{"formula": "TiSiO4", "sg": "I-4", "case": "+3% biaxial strain in the (001) plane", "xc": "GGA-PBEsol", "calculated VBM–CBM gap [eV]": 3.9}
{"formula": "ScMo2Si2", "sg": "P4/mbm, no. 127", "xc": "HSE", "calculated VBM–CBM gap [eV]": 0.0}
{"formula": "RuPt", "sg": "Pm-3m, no. 221", "case": "on the lattice of RuAl", "xc": "HSE", "calculated VBM–CBM gap [eV]": 0.0}
{"formula": "Sc2SiGeO7", "sg": "Cm, no. 8", "xc": "HSE", "calculated VBM–CBM gap [eV]": 6.5}
{"formula": "ZnSe", "case": "-2% biaxial strain in the (110) plane", "xc": "r²SCAN", "calculated VBM–CBM gap [eV]": 1.9, "experiment": "unstrained ZnSe (cubic, F-43m): band gap = 2.67 eV (300 K)"}
{"formula": "AlN", "sg": "R3m", "case": "at 5 GPa", "xc": "WC", "calculated VBM–CBM gap [eV]": 3.7, "experiment": "AlN (hexagonal) at ambient pressure: band gap = 6.2 eV (300 K, direct)"}
{"formula": "InVO4-V", "case": "-0.75% biaxial strain in the (100) plane", "xc": "HSE", "calculated VBM–CBM gap [eV]": 3.1}
{"formula": "Al3PAsSb", "sg": "Cm, no. 8", "xc": "HSE", "calculated VBM–CBM gap [eV]": 1.3}
{"formula": "MgAl2TiO6", "sg": "R3, no. 146", "xc": "PBEsol+DMFT", "calculated VBM–CBM gap [eV]": 4.8}
{"formula": "K2Ag2ThS4", "sg": "C2/m, no. 12", "case": "-1.6% uniaxial strain along [100]", "xc": "GGA-PBEsol", "calculated VBM–CBM gap [eV]": 1.5}
{"formula": "InNbO4", "sg": "F-43m, no. 216", "xc": "DD-RSH-CAM", "calculated VBM–CBM gap [eV]": 9.0}
{"formula": "SnGe", "sg": "Cm", "xc": "HSE03", "calculated VBM–CBM gap [eV]": 0.0}
{"formula": "SnHfSi2O8", "sg": "Cmm2, no. 35", "case": "on the lattice of SnGeSi2O8", "xc": "mTASK", "calculated VBM–CBM gap [eV]": 5.1}
{"formula": "ScAl3N4", "sg": "Amm2, no. 38", "case": "at 8 GPa", "xc": "DD-PBE0", "calculated VBM–CBM gap [eV]": 4.3}
{"formula": "RbK2NaBr4", "sg": "P2/m, no. 10", "case": "+3% biaxial strain in the (001) plane", "xc": "HSE03", "calculated VBM–CBM gap [eV]": 4.9}
{"formula": "scheelite-type ScVO4", "sg": "I4_1/a, no. 88", "case": "-0.75% biaxial strain in the (001) plane", "xc": "HSE", "calculated VBM–CBM gap [eV]": 4.1, "experiment": "unstrained ScVO4 (I41/amd): optical gap = 3.49 eV (77 K, lowest band of the luminescence excitation spectrum)"}
{"formula": "MgNi3S4", "sg": "P-43m, no. 215", "case": "+3% shear strain between [001] and [110]", "xc": "PBEsol+DMFT", "calculated VBM–CBM gap [eV]": 0.0}
{"formula": "LuScGe2O7", "sg": "C2, no. 5", "xc": "GGA-PBEsol", "calculated VBM–CBM gap [eV]": 4.0}
{"formula": "CdHgZn2Se4", "sg": "P3m1, no. 156", "case": "on the lattice of CdHgZn2S4", "xc": "HSE", "calculated VBM–CBM gap [eV]": 1.4}
{"formula": "Bi2O2Se", "sg": "I4/mmm, no. 139", "xc": "PBE0", "calculated VBM–CBM gap [eV]": 1.8}
{"formula": "NiIn2S4", "sg": "C2/m, no. 12", "xc": "BEEF-vdW", "calculated VBM–CBM gap [eV]": 0.3}
{"formula": "RbMgSb", "sg": "P4/nmm, no. 129", "case": "at 0.5 GPa", "xc": "HSE", "calculated VBM–CBM gap [eV]": 1.7}
{"formula": "B3N2P", "sg": "Imm2, no. 44", "xc": "WC", "calculated VBM–CBM gap [eV]": 0.7}
{"formula": "SrNiIn3", "sg": "Fmm2, no. 42", "xc": "HSEsol", "calculated VBM–CBM gap [eV]": 0.0}